## zinc-blende Sn₀.₅Ge₀.₅
PBEsol results
unit-cell parameter a: 6.109 Å
density: 5.574 g/cc
mean distance to the closest neighbouring atom: 2.645 Å

## Co₄GePb (P-6m2)
PBE results
formation energy from the elements: 0.37 eV atom⁻¹

## GeSc2Se2Te2 (R3m)
rVV10 results
density of states within about 0.2 eV of the Fermi energy: 0.229 states/eV per atom

## InGa₂As₂Sb (P3m1)
MACE-MPA-0 (machine-learned potential) results
V/N: 27.9 Å3/atom

## Sn3N4 (P31c), -1.2% uniaxial strain along [1-100]
PBEsol results
strain energy E_s: 0.901 meV per atom
tension-positive uniaxial stress: -1.372 GPa

## ZnO, under +1.8% shear between [0001] and [11-20]
PBE results
mean distance to the closest neighbouring atom: 2.002 Å
minimum first-shell distance around O: 2.002 Å
maximum first-shell O–neighbour separation r_max: 2.011 Å

## SrPbO₃ (I4/mcm)
LAK results
formation energy from the elements: -1.97 eV atom⁻¹
observed: SrPbO3 (Pnma): formation enthalpy -949.4 kJ/mol (powder, 298.15 K, isoperibol solution calorimetry in 6M HCl)

## AgCuPdSn (R3m), under 6 GPa pressure
r2SCAN results
density of states within about 0.2 eV of the Fermi energy: 0.302 states/eV per atom

## RbAuC2N2 (R-3), +1.6% biaxial strain in the (0001) plane
mBJ results
calculated band gap E_g: 4.12 eV

## Bi₂S₃ (R-3m)
r2SCAN results
density of states within about 0.2 eV of the Fermi energy: 0.178 states/eV per atom

## Pt₃Ni₅Si₄ (P3m1)
MACE-MPA-0 (machine-learned potential) results
formation energy from the elements: -0.50 eV atom⁻¹

## BaSrCoNiO₅ (Pmmm), -1.5% (100) biaxial strain
PBE results
density of states within about 0.2 eV of the Fermi energy: 0.765 states/eV per atom
spin polarisation near the Fermi level: -84.03 %
maximum local spin moment: 2.336 μB
strain energy E_s: 3.652 meV per atom
mean in-plane stress (negative in compression): -3.041 GPa